First-principles data

CSi3 [Cm] was studied in HSE, where its density of states within about 0.4 eV of the Fermi energy equals 0.049 states/eV per atom.

manganese cobalt phosphide (MnCo₅P) [P4/mmm, tetragonal] was studied in r²SCAN (remark: doubtful), where its lowest optical-branch frequency at the BZ center (negative for an imaginary mode) equals 53.99 cm⁻¹.

Experiment gives NiZr2 (I4/mcm) a volume of 18.47 Å³/atom (diffraction). CuAl2-type NiZr₂ was studied in PET-OMat-S (machine-learned potential), where its volume equals 18 Å³/atom.

Within PET-OMat-S (machine-learned potential), Ni₅In intermetallic [Cmmm, orthorhombic] is found to have a lowest optical-branch frequency at the BZ center (negative for an imaginary mode) of 125.0 cm⁻¹.

Fe₂AgIO₆ [R3, rhombohedral] was studied in HISS, where its calculated minimum direct band gap equals 4.123 eV, its single-crystal elastic constant C11 equals 167.2 GPa, its single-crystal elastic constant C12 equals 101.2 GPa, its single-crystal elastic constant C13 equals 29.12 GPa, its single-crystal elastic constant C33 equals 92.14 GPa and its single-crystal elastic constant C44 equals -7.52 GPa.

Cu2CdGeSe3Te [Cm] (-1% uniaxial strain along [010]) was studied in GGA-PBEsol, where its volume equals 24 Å³/atom.

Within BEEF-vdW, ZrRuNiIn [F-43m] (remark: without LO-TO splitting) is found to have a highest-frequency Γ mode without LO–TO splitting of 187 cm⁻¹.

potassium thallium hafnium fluoride (KTlHfF₆) [P312, trigonal] was studied in vdW-DF3-opt2, where its isotropic shear modulus μ (Hill approximation) equals 8.24 GPa, its VRH Young's modulus equals 22.03 GPa, its single-crystal elastic constant C11 equals 47.51 GPa, its single-crystal elastic constant C12 equals 32.95 GPa and its single-crystal elastic constant C13 equals 13.27 GPa.

Within HSE, cadmium hafnium nitride (CdHfN₂) [I4₁/amd, tetragonal] is found to have a CBM effective mass of 0.23 mₑ.

Ga2Al2P3Sb [R3m] was studied in GGA-PBEsol (remark: without LO-TO splitting), where its highest-frequency Γ mode without LO–TO splitting equals 434 cm⁻¹.

As measured, unstrained CuSbS2 (Pnma) has a smallest direct gap of 1.45 eV (powder, diffuse reflectance). chalcostibite copper antimony disulfide ([001] axis strained by +1%, remaining dimensions unchanged) was studied in TASK, where its calculated minimum direct band gap equals 1.318 eV.

Within PBEsol+SOC, BaMn2Bi2 [I4/mmm] (at 2 GPa) is found to have a calculated energy gap of 0.0 eV.

LaCu₄Pd intermetallic [F4̄3m, cubic] (in the LaPt₄Pd lattice) was studied in TM, where its density of states within about 0.2 eV of the Fermi energy equals 0.719 states/eV per atom.

strontium ruthenium nickel oxide (SrRuNiO₆) [P312, trigonal] was studied in GGA-PBEsol (remark: without LO-TO splitting), where its highest-frequency Γ mode without LO–TO splitting equals 688 cm⁻¹.

Hf₃S₄Te₂ [C2/m, monoclinic] ((100) in-plane biaxial strain of -2%) was studied in HISS, where its calculated energy gap equals 0.0 eV.

Experiment gives Mo3Si (Pm-3n) a band gap of 0 eV (a metal, no gap). Cr3Si-type trimolybdenum silicide was studied in HSE12s+SOC, where its calculated energy gap equals 0.0 eV.